Computed values

compound; symmetry; case; functional; remark; result; experiment
RbNa2SbO4; I-42m; +2% biaxial strain in the (001) plane; r2SCAN; without LO-TO splitting; highest zone-center phonon frequency 710 cm⁻¹; -
scandium vanadate; P2/c; -; PET-OMAD-S+D3(BJ) (machine-learned potential); -; bulk modulus 179 GPa; ScVO4 (zircon, I41/amd): bulk modulus 178 GPa (300 K, high-pressure powder XRD)